Calculated properties

| crystal | symmetry | method | theoretical band gap [eV] | lab value |
|---|---|---|---|---|
| Eu2ZnGe2OS6 | P-421m | AM05 | 0.00 | band gap = 2.35 eV (powder, diffuse reflectance) |
| orthorhombic Fe2CuS3 | - | HSE | 1.91 | - |